First-principles data

rMS-RPBEl gives tetragonal Y2Sn (space group P4/nmm) a V/N of 29 Å^3/atom. DFT-r2SCAN gives Cr6AlP (space group Pm-3) a V/N of 11 Å^3/atom. In experiments on CO2 (Pa-3), the volume is 14.82 Å³/atom (150 K, diffraction). rVV10 gives orthorhombic CO2 (space group Cmce) a V/N of 14 Å^3/atom. DFT-r2SCAN gives tetragonal K2LaReN4 (space group I-4) a V/N of 20 Å^3/atom. DFT-r2SCAN predicts that tetragonal BaBi2N2 (space group I4/mmm) has a V/N of 23 Å^3/atom. DFT-r2SCAN predicts that Tl3Ga5C6 (space group Pm) has a V/N of 16 Å^3/atom. In experiments on CClN (Pmmn), the volume is 21.63 Å³/atom (diffraction). rVV10 predicts that tetragonal CClN (space group I4mm) has a V/N of 22 Å^3/atom. Measurements on C7BrF4N (Pna21) at ambient pressure find a volume of 14.34 Å³/atom (180 K, diffraction). HSE06+D3 predicts that C7BrF4N (space group Pna21) (at 1 GPa) has a V/N of 13 Å^3/atom.